Computed values

| Crystal | Symmetry | Case | Theory | Remark | Electron affinity [eV] | experimental value |
|---|---|---|---|---|---|---|
| (10-11)-oriented BaCd₂P₂ surface | P-3m1 | t_film = 6.9 Å | PBE0@PBE | - | 2.0 | - |
| 2H-WTe₂ | - | 2D sheet, layer count 3 | HSE06@PBE | - | 3.4 | - |
| (1 0 0)-oriented tetragonal ZrO₂ surface | - | t_film = 7.2 Å | PBE | - | 2.4 | ZrO2 (phase not stated): electron affinity = 2.5 eV |
| (0001)-oriented hexagonal diamond Sn surface | - | film thickness: 7.6 Å, termination: H | rSCAN | - | 4.4 | - |
| epsilon-InSe | P-6m2 | sheet, 2 layers | r2SCAN+rVV10 | - | 4.5 | InSe (layered, R3m): electron affinity = 4.45 eV (few layers) |
| (10-11)-oriented corundum-type In₂O₃ surface | - | t_film = 4.6 Å | PBE | - | 4.8 | In2O3 (Ia-3): electron affinity = 4.5 eV |
| (11-20)-oriented CdZn₂S₂Se surface | P3m1 | t_film = 7.9 Å | HSE06@PBE | - | 3.7 | - |
| (1 0 0)-oriented InGa₄As₅ surface | I-4 | t_film = 4.6 Å | HSE06 | - | 4.0 | - |
| (1 0 0)-oriented HgSO₄ surface | Pmn2₁ | t_film = 16.4 Å | PBE | - | 6.0 | - |
| GaSe | - | 2D sheet | LDA | - | 4.0 | - |
| ZrSnS₄ | P2/m | 2D sheet, thickness 1 layer | PBEsol | - | 6.4 | - |
| (11-20)-oriented ilmenite-type CdSnO₃ surface | - | t_film = 8.2 Å | AM05 | - | 5.5 | - |
| Ga2TeSe | P63mc | sheet, 3 layers | LDA | doubtful | 4.9 | - |
| (1 0 0)-oriented InGaTe₅ surface | I-4 | t_film = 15.9 Å | r²SCAN | - | 4.3 | - |
| WSeTe | P-3m1 | 2D sheet, layer count 3 | HSE06@PBE | doubtful | 3.8 | - |
| (11-20)-oriented h-ScN surface | P6₃/mmc | t_film = 5.5 Å | PBE | - | 2.2 | - |
| (1 0 0)-oriented SnGe₄Si surface | Imm2 | film thickness: 4.1 Å, termination: H | PBE | - | 3.4 | - |
| 4H-SnS2 | P63mc | sheet, 4 layers | HSEsol | doubtful | 5.2 | SnS2 (P-3m1): electron affinity = 4.2 eV |
| SnGeO4 | P21/c | (010) surface, 9.4 Å film | PBE | - | 6.5 | - |
| (0 0 1)-oriented InGaAlN₃ surface | P2₁ | t_film = 9.8 Å | HSE06@PBE | - | 4.0 | - |
| KSbS2 | C2/c | (001) surface, 11.7 Å film | r²SCAN | - | 3.2 | - |
| (11-20)-oriented MgZnO₂ surface | R3m | t_film = 8.0 Å | AM05 | - | 3.2 | - |
| InGaTe2 | P63mc | sheet, 3 layers | HSE03 | doubtful | 4.0 | - |
| (0 1 0)-oriented LiInSe₂ surface | Pna2₁ | t_film = 12.6 Å | PBEsol+D3(BJ) | - | 4.2 | - |